DFT results

Q: What does DFT-PBE give for the (100) surface of TaWSi4 (Cmmm) (9.1 Å film) (remark: doubtful: it includes the strain energy of another functional's geometry)?
A: The surface formation energy is 2.21 J/m^2.

Task: estimate the WC result for the orthorhombic nickel germanide(100) surface (slab thickness = 7.9 Å).
Answer: surface formation energy 2.09 J/m^2

Task: estimate the DFT-r2SCAN result for the CdZn<sub>2</sub>Se<sub>3</sub>(10-10) surface (P6<sub>3</sub>mc) (slab thickness = 7.1 Å).
Answer: surface formation energy 0.32 J/m^2

Task: estimate the DFT-PBE result for the Ag<sub>2</sub>CoSn(100) surface (P4/nmm) (slab thickness = 8.2 Å) (remark: doubtful: it includes the strain energy of another functional's geometry).
Answer: surface formation energy 0.95 J/m^2

Task: estimate the DFT-PBE result for the ZrNbN<sub>2</sub>(11-20) surface (P-6m2) (slab thickness = 6.1 Å).
Answer: surface formation energy 2.26 J/m^2

Task: estimate the MACE-MPA-0 (machine-learned potential) result for the GeSiN<sub>2</sub>O(100) surface (P2<sub>1</sub>) (slab thickness = 9.6 Å).
Answer: surface formation energy 1.59 J/m^2

Task: estimate the DFT-PBE result for the FeB-type titanium monosilicide(100) surface (slab thickness = 9.7 Å) (remark: doubtful: it includes the strain energy of another functional's geometry).
Answer: surface formation energy 2.37 J/m^2

Task: estimate the PET-MAD-S 1.6 (machine-learned potential) result for the KTl<sub>2</sub>Bi(110) surface (Fm-3m) (slab thickness = 11.5 Å).
Answer: surface formation energy 0.22 J/m^2

Task: estimate the DFT-PBE result for the Pb<sub>4</sub>S<sub>3</sub>Se(11-20) surface (R-3m) (slab thickness = 10.7 Å).
Answer: surface formation energy 0.43 J/m^2

Q: What does WC give for the (010) surface of Ba2LaNbO6 (C2/m) (12.1 Å film) (remark: doubtful: it includes the strain energy of another functional's geometry)?
A: The surface formation energy is 1.07 J/m^2.

Q: What does DFT-r2SCAN give for the CrB-type niobium monoboride(001) surface (Cmcm) (slab thickness = 7.9 Å)?
A: The surface formation energy is 3.33 J/m^2.

Q: What does PET-OMat-S (machine-learned potential) give for the Ta<sub>2</sub>NbP<sub>3</sub>(10-10) surface (P-62m) (slab thickness = 9.9 Å)?
A: The surface formation energy is 2.36 J/m^2.

Task: estimate the PW91 result for a tetragonal KAuCl4(100) slab (#140) (3.5 Å thick) (remark: doubtful: it includes the strain energy of another functional's geometry).
Answer: surface formation energy 0.09 J/m^2

Task: estimate the DFT-r2SCAN result for the orthorhombic chromium monoboride(001) surface (slab thickness = 8.7 Å) (remark: doubtful: it includes the strain energy of another functional's geometry).
Answer: surface formation energy 3.72 J/m^2

Task: estimate the SevenNet-0 (machine-learned potential) result for the RuIrGeSi(110) surface (P4mm) (slab thickness = 8.2 Å).
Answer: surface formation energy 1.01 J/m^2

Task: estimate the MACE-MPA-0 (machine-learned potential) result for the In<sub>5</sub>P<sub>2</sub>AsSb<sub>2</sub>(11-20) surface (R3m) (slab thickness = 6.5 Å).
Answer: surface formation energy 0.42 J/m^2

Task: estimate the PET-OMat-S (machine-learned potential) result for the Bh CoPt(11-20) surface (slab thickness = 6.7 Å).
Answer: surface formation energy 2.24 J/m^2

Task: estimate the DFT-PBEsol result for the SiGeO<sub>4</sub>(010) surface (Cmmm) (slab thickness = 6.2 Å) (remark: doubtful: it includes the strain energy of another functional's geometry).
Answer: surface formation energy 0.91 J/m^2

Task: estimate the vdW-DF-cx result for the (11-20) surface of ZrTa2C3 (P-3m1) (9.6 Å film) (remark: doubtful: it includes the strain energy of another functional's geometry).
Answer: surface formation energy 3.81 J/m^2

Task: estimate the DFT-PBEsol result for the Li<sub>4</sub>Cl<sub>3</sub>Br(11-20) surface (R-3m) (slab thickness = 7.4 Å).
Answer: surface formation energy 0.42 J/m^2

Q: What does vdW-DF-cx give for the RuCuAl<sub>4</sub>(100) surface (I422) (slab thickness = 9.0 Å) (remark: doubtful: it includes the strain energy of another functional's geometry)?
A: The surface formation energy is 1.92 J/m^2.

Task: estimate the DFT-PBE result for the M'-yttrium tantalate(010) surface (P2/c) (slab thickness = 16.6 Å).
Answer: surface formation energy 0.59 J/m^2

Q: What does WC give for the (110) surface of LiGaS2 (I-42d) (10.0 Å film) (remark: doubtful: it includes the strain energy of another functional's geometry)?
A: The surface formation energy is 0.53 J/m^2.

Q: What does CHGNet 0.3.0 (machine-learned potential) give for the (001) surface of CdO (P42/mnm) (5.4 Å film)?
A: The surface formation energy is 0.67 J/m^2.
In the lab, CdO (Fm-3m) shows a mean surface energy of 0.5 J/m² (rough surface enthalpy from heat of dissolution of powder, heat of solution calorimetry).

Task: estimate the DFT-PBEsol result for the (001) surface plane of Mn (manganese) (Fm-3m) (slab thickness = 3.5 Å) (remark: doubtful).
Answer: surface formation energy 4.01 J/m^2

Q: What does PW91 give for the Co<sub>2</sub>CSe(100) surface (Pmn2<sub>1</sub>) (slab thickness = 4.2 Å) (remark: doubtful: it includes the strain energy of another functional's geometry)?
A: The surface formation energy is 1.11 J/m^2.

Q: What does MACE-MPA-0 (machine-learned potential) give for the Th<sub>2</sub>Al(101) surface (I4/mcm) (slab thickness = 11.2 Å)?
A: The surface formation energy is 1.12 J/m^2.

Task: estimate the DFT-PBEsol result for the (11-20) surface of GaAlAs2 (R3m) (10.0 Å film).
Answer: surface formation energy 0.75 J/m^2

Task: estimate the MACE-MPA-0 (machine-learned potential) result for the NiCuZn<sub>2</sub>(110) surface (P4/mmm) (slab thickness = 7.7 Å).
Answer: surface formation energy 1.29 J/m^2

Task: estimate the DFT-r2SCAN result for the FeTeS(010) surface (Pmn2<sub>1</sub>) (slab thickness = 9.7 Å) (remark: doubtful).
Answer: surface formation energy 1.39 J/m^2

Task: estimate the PET-OMAD-S (machine-learned potential) result for the (001) surface plane of Mo (molybdenum) (slab thickness = 7.9 Å).
Answer: surface formation energy 3.61 J/m^2
Experimentally, Mo (Im-3m) has a mean surface energy of 3 J/m².

Task: estimate the PET-MAD-S 1.6 (machine-learned potential) result for the (110) surface plane of MoN (molybdenum mononitride) (I4/mmm) (slab thickness = 8.0 Å).
Answer: surface formation energy 2.05 J/m^2